Computed values

HgAs2 (#33) was studied in GGA-PBEsol, where its volume equals 27.1 Å³/atom.
Li2InAsI6 (#148) was studied in HSE06, where its formation energy equals -0.78 eV/atom.
Within PBEsol+DMFT, Co2Ni2GeSi (P4/mmm) is found to have a largest lasting moment of a d shell in the paramagnet of 0.257 μB, a largest instantaneous moment of a d shell of 1.400 μB and a mass enhancement of the quasiparticles of 1.470.
When unstrained Mo (Im-3m) is measured, the volume is 15.59 Å³/atom (diffraction). bcc molybdenum (biaxially strained by -0.75% in the (111) plane) was studied in r²SCAN-L, where its volume equals 15.7 Å³/atom.
LaFeIrSi2 (#5) was studied in optB88-vdW (remark: doubtful: it includes the strain energy of another functional's geometry), where its formation energy equals -0.78 eV/atom.
Within r²SCAN, MnBO3 (R-3c) (on the lattice of YbBO3) is found to have a largest spin moment on one atom of 4.141 μB.
Sr2Al3GaSe8 (#6) (lattice parameters set to Ba2Al3GaSe8 values) was studied in N12, where its electron effective mass equals 0.23 m_e.
Within MS0, Y2NiGe3 (#191) is found to have a density of states within about 0.4 eV of the Fermi level of 0.365 states/eV per atom.
Within GGA-PBEsol, PrNiSi (#129) is found to have a density of 7.053 g/cm³, a mean distance to the nearest neighbour of 2.546 Å, a lattice constant a of 4.022 Å, a lattice constant c of 6.628 Å and a mean distance from the Ni site to its 4 nearest neighbours of 2.337 Å.
Y3Tl (Pm-3m) was studied in HSE06, where its bulk modulus equals 47 GPa.
TiZr2S5Se (#8) (biaxially strained by -1.5% in the (001) plane) was studied in PET-OMAD-S+D3(BJ) (machine-learned potential), where its volume equals 19.3 Å³/atom.
Within TM, CaMnAu2 (Fm-3m) is found to have a formation energy of -0.21 eV/atom.
MgMnMo2O8 (#3) was studied in HSE06, where its shortest distance from O to its first shell of neighbours equals 1.763 Å and its longest distance from O to its first shell of neighbours equals 2.183 Å.
Within LDA, barium tungsten oxide (#63) (remark: doubtful: it includes the strain energy of another functional's geometry) is found to have an energy relative to the I41/a structure of 51.94 meV/atom.
TiVRh (#13) (biaxially strained by +1.5% in the (001) plane) was studied in r²SCAN+SOC, where its density of states within about 0.4 eV of the Fermi level equals 0.991 states/eV per atom.
Within GGA-PBEsol, La4RhAg3 (#25) (biaxially strained by -1.5% in the (100) plane) is found to have a volume of 26.0 Å³/atom.